Simulation summary

crystal & symmetry & system & experiment & method & result \\
\hline
ordered Cd0.2Zn0.8S0.4Te0.6 & Cm & - & - & PET-OMAD-S (machine-learned potential) & E_form -0.5 eV atom⁻¹ \\
AlAgO2 & P63/mmc & +2.4% (11-20) biaxial strain, out-of-plane dimension fixed & - & hybrid DFT (HSE06) & ⟨d_NN⟩ 1.991 Å; minimum first-shell distance around Al 1.935 Å; first-shell Al bond distance (max.) 1.968 Å \\
Al3Co2Nb & P4/mmm & - & - & DFT (r2SCAN) & stiffness matrix element C33 265.3 GPa; stiffness matrix element C44 146.0 GPa; ν_VRH 0.243; aggregate compressional wave velocity V_P 7.248 km/s; v_t (polycrystal) 4.221 km/s; Debye temperature (elastic) 593.2 K \\
C12H8AuN5O3 & C2 & (001) biaxial strain, ε = +1.5% & - & r²SCAN+D3(BJ) & unit cell dimension a 26.59 Å; lattice parameter b 7.106 Å; unit cell dimension c 3.533 Å; D_calc 2.334 g/cm^3; ⟨d_NN⟩ 1.188 Å; minimum first-shell distance around C 1.081 Å \\
Al2HfF8 & C2/m & (010) biaxial strain, ε = +1% & - & DD-PBE0 & computed E_g 5.8 eV \\
beta-TaLi3O4 & C2/c & at a pressure of 2.5 GPa & - & DFT (PBEsol) & conduction-band effective mass 1.45 m_0 \\
Sc4PSeS2 & P2/m & (100) biaxial strain, ε = -1% & - & DFT (PBEsol) & average volume per atom 18 A^3/atom \\
AgTa & P4/mmm & - & - & DFT (PBEsol) & electronic density of states near the Fermi level (within about 0.2 eV) 0.891 states/eV per atom; average Fermi velocity 5.380 10⁵ m/s \\
HBr & Fm-3m & - & HBr (Cmc21): volume 23.36 Å³/atom (diffraction) & rev-vdW-DF2 & average volume per atom 14 A^3/atom \\
Ir5Ta & C2/m & - & - & DFT (LDA) & electronic density of states near the Fermi level (within about 0.2 eV) 0.842 states/eV per atom \\
GaSiO3 & P-31m & shear strain of +0.75% between the [1-100] and [0001] directions & - & HLE17 & orientationally averaged effective hole mass (harmonic average) 0.662 m_0 \\
PdZn2PtLa4 & Pmm2 & - & - & HSE12s & electronic density of states near the Fermi level (within about 0.2 eV) 0.884 states/eV per atom \\
Cs2RbNbOF5 & I4mm & - & - & DFT (r2SCAN) & electronic density of states near the Fermi level (within about 0.2 eV) 0.552 states/eV per atom \\
In3Al2Sb3As2 & Cm & -1% biaxial strain in the (001) plane & - & hybrid DFT (HSE06) & computed minimum vertical band gap 0.838 eV; total energy per atom referenced to zero strain 1.821 meV atom⁻¹; average in-plane stress (tensile positive) -0.983 GPa \\
Sn2VTiS8 & P-3m1 & (0001) biaxial strain, ε = -2.4% & - & rVV10 & computed E_g 0.0 eV \\
C2F3N & Cmc21 & at a pressure of 3 GPa & - & HSE06+D3 & computed E_g 8.7 eV \\